Computed values

With DFT (r2SCAN), we obtain for FeZn2InN (P4/mmm, No. 123) (remark: not the ground state; doubtful: the cell isn't fully relaxed) a calculated band gap of 0.00 eV. With PET-OMat-S (machine-learned potential), we obtain for Fe4Pt5Ni (P4/mmm, No. 123) a lowest zone-center optical phonon frequency (negative if imaginary) of 43.56 cm-1. Calculations on Fe2TeS6 (P4_2/mnm, No. 136) with DFT (PBEsol) yield a volume of 17.8 Å³/atom. When unstrained SiO2 (P42/mnm) is measured, the optical gap is 8.75 eV (single crystal, 290 K, optical absorption threshold). Calculations on moganite (SiO2) (+1.5% shear strain between [010] and [001]) with DFT (PBEsol) yield a calculated lowest direct band-gap energy E_dir of 5.875 eV. With DFT (r2SCAN), we obtain for Tl2Se5 (C2/m, No. 12) a calculated band gap of 0.54 eV. With MS2, we obtain for YRhH6 (R-3m, No. 166) (-3% uniaxial strain along [0001]) a calculated band gap of 1.81 eV. Calculations on Hf2IrPdSi2 (Pmc2_1, No. 26) with PET-OMat-S (machine-learned potential) yield a volume of 16.1 Å³/atom. Experimentally, unstrained In2Ge2O7 (C2/m) has a volume of 12.73 Å³/atom (300 K, diffraction). Calculations on thortveitite-type In2Ge2O7 (-1.2% biaxial strain in the (100) plane) with MACE-MPA-0 (machine-learned potential) yield a volume of 13.3 Å³/atom. With DFT (PBEsol), we obtain for YAuO2 (P6_3/mmc, No. 194) (-3% uniaxial strain along [11-20]) a reciprocal of the direction-averaged inverse hole effective mass of 0.687 m_0, a strain energy of 6.594 meV atom⁻¹ and a uniaxial stress (tension positive) of -4.218 GPa. Calculations on BaCaZnSe3 (P1, No. 1) (P1 order with 67% unlike pairs) with MACE-MPA-0 (machine-learned potential) yield a volume of 29.4 Å³/atom. Calculations on Cr3IrN (Pm-3m, No. 221) with vdW-DF-C09 (remark: doubtful: it includes the strain energy of another functional's geometry) yield an E_f of -0.48 eV per atom. With MS2, we obtain for KFeTa2O6 (Fm-3m) (remark: not the ground state) a magnetization M of 0.32 μB/atom. With rev-vdW-DF2, we obtain for HfS3 (Cmcm, No. 63) (+1% biaxial strain in the (010) plane) a volume of 20.9 Å³/atom. Calculations on MgTiGa2 (P4/mmm, No. 123) with PET-MAD-S 1.6 (machine-learned potential) yield a bulk modulus B0 of 80 GPa. Calculations on Co3Zn2Sn (P-3m1, No. 164) with DFT (r2SCAN) yield an E_f of 0.09 eV per atom. With PET-OMat-S (machine-learned potential), we obtain for Sc4MoIr3 (I4/mmm, No. 139) a volume of 17.2 Å³/atom.